First-principles data

AgBaP (space group P63/mmc) by r²SCAN -> V/N 26.2 Å3/atom [experimental value: volume = 25.76 Å³/atom (diffraction)]
Ba3ZnNb2O9 (space group P-3m1) by r²SCAN -> V/N 13.8 Å3/atom